Computed values

GGA-PBE run on LaIrSi in I4₁md finished: atomic volume = 21.9 A^3/atom; vs experiment: LaIrSi (P213): volume 21.47 Å³/atom (diffraction)